DFT results

compound; symmetry; case; expt.; method; remark; result
aluminum nitride; -; -1.5% equibiaxial strain in (0001); "unstrained AlN (2H, P63mc): thermal conductivity 2.85 W/(cm K), or 285 W/(m K); unstrained AlN (P63mc): thermal conductivity 170 W/(m K) (packaging material); unstrained AlN (wurtzite, P63mc): thermal conductivity 180 W/(m K) (ceramic)"; PET-MAD-S 1.6+D3(BJ) (machine-learned potential); -; "directionally averaged lattice thermal conductivity κL at room temperature 322.0 W/m-K; lattice contribution to the thermal conductivity normal to the c axis at room temperature 327.9 W/m-K; lattice thermal conductivity in the c direction at room temperature 310.3 W/m-K; mean phonon thermal conductivity κph at room temperature, excluding phonon-isotope scattering 322.5 W/m-K"
α-nickel(II) sulfide; P6_3/mmc, no. 194; uniaxial strain ε = -0.8% along [1-100]; unstrained NiS (hexagonal NiAs-type, low-temperature phase, P63/mmc): band gap 0.15 eV (single crystal, optical reflectivity); DFT-PBEsol; -; calculated band gap 0.00 eV
CuAl2; P-3m1; -; -; RPBE; doubtful; Fermi-surface average of vF 9.564 10⁵ m/s
rutile-type rhodium dioxide; -; -; -; DFT-PBEsol; -; V/N 10.2 A^3/atom
Al2AsSb; P-4m2; -2.4% uniaxial strain along [001]; -; DFT-PBEsol; -; V/N 25.8 A^3/atom
AuAgIn; F-43m, no. 216; -; -; PET-OMat-S (machine-learned potential); without LO-TO splitting; highest Γ-point phonon frequency 123 cm⁻¹
CdO; Fm-3m; -; -; SCAN; -; density of states N(E) averaged over approximately EF ± 0.2 eV 0.014 states/eV per atom
sodium indate; R-3m, no. 166; uniaxial strain ε = -2.25% along [0001]; unstrained NaInO2 (R-3m): band gap 3.9 eV (powder); HSE06@PBE; -; calculated band gap 3.59 eV
W2GeSi; P-6m2; -; -; DFT-PBEsol; without LO-TO splitting; highest Γ-point phonon frequency 437 cm⁻¹
fluorite-type titanium hydride; -; -3% equibiaxial strain in (001); unstrained TiH2 (Fm-3m): resistivity 71 μΩ cm (polycrystal, 298 K, AC impedance at 10 Hz); DFT-PBEsol; doubtful; resistivity ρ at 300 K 26.2 micro-ohm cm
InGaPSb; P4mm, no. 99; constrained to the InGaAsSb lattice; -; DFT (r2SCAN); -; "density of states N(E) averaged over approximately EF ± 0.2 eV 0.351 states/eV per atom; Fermi-surface average of vF 8.205 10⁵ m/s"
La4O4SeS; C2/m, no. 12; -; -; DFT-PBEsol; -; me* 0.87 m₀